First-principles data

GGA-PBE gives VPd2 in Immm a calculated band gap of 0.0 eV.
HSE gives Sr2La2MoO8 in C2/m a calculated band gap of 3.8 eV.
r²SCAN gives KBaFe2O3N in P-1 a calculated band gap of 2.0 eV.
GW (G0W0 from r²SCAN) predicts that HgIn2Se4 in I-4 (start: r²SCAN) has a calculated band gap of 1.6 eV. Experiment gives it a band gap of 1.58 eV (experimental column of Table 2).
GW (G0W0 from r²SCAN) predicts that Na2Ba2OTe2 in I4/mmm (start: r²SCAN) has a calculated band gap of 3.2 eV.
GGA-PBE predicts that RhPt3Zn4 in Im-3m has a calculated band gap of 0.0 eV.
HSE gives NaLaTiO4 in I4mm a calculated band gap of 3.9 eV.
r²SCAN gives Rb in Im-3m a calculated band gap of 0.0 eV. Experimentally, it has a band gap of 0 eV (a metal, no gap).
r²SCAN gives LiCuMoO4 in I-4 a calculated band gap of 1.1 eV.
HSE gives half-Heusler LiCdP in F-43m a calculated band gap of 1.5 eV. When it is measured, the band gap is 1.3 eV (half-Heusler).
HSE gives stannite Ag2ZnSnS4 a calculated band gap of 1.4 eV.
GGA-PBE predicts that PrW2B6 in Immm (remark: 4f levels left out) has a calculated band gap of 0.0 eV.
HSE gives K3AlF6 in Fm-3m a calculated band gap of 8.7 eV.
r²SCANh gives AgBS3 in Cc a calculated band gap of 2.5 eV.
r²SCAN gives Li3Sc3Pt2Sn3 in Imm2 a calculated band gap of 0.0 eV.
HSEsol predicts that Nowotny–Juza LiZnP has a calculated band gap of 1.8 eV. In the lab, it shows a band gap of 2.04 eV (direct).
HSE predicts that YAgS2 in I41md has a calculated band gap of 1.9 eV.
r²SCAN0 predicts that vacancy-ordered double perovskite Rb2HfCl6 has a calculated band gap of 6.5 eV.
HSE predicts that CaSnF6 in Fm-3m has a calculated band gap of 8.1 eV.
r²SCAN+rVV10 gives Na4BaP2 in R-3m a calculated band gap of 1.4 eV.
HSE gives Rb2AuBr4 in P2/m a calculated band gap of 0.7 eV.
HSE predicts that NbI3F2 in P2_1/m has a calculated band gap of 1.5 eV.
r²SCAN predicts that Y2Pt3Al in Immm has a calculated band gap of 0.0 eV.
GGA-PBE gives Ti2ZnB2 in Cmmm a calculated band gap of 0.0 eV.